Computed values

MoReS3Se, isolated sheet, uniaxial strain εxx = -0.75%, x ∥ shortest lattice vector by PBE -> computed Eg 0.0 eV
HgZn3Se4 [#156] by HSE06@PBE -> computed Eg 1.0 eV
rhombohedral perovskite lanthanum aluminium oxide, biaxial ε∥ = -2%, (0001) plane by r2SCAN0 -> computed Eg 6.5 eV [expt.: unstrained LaAlO3 (R-3c): band gap 5.6 eV (single crystal, optical measurement)]
ZrTiTa4Si12 [P2], on the lattice of ZrTiV4Si12 by r2SCAN -> computed Eg 0.0 eV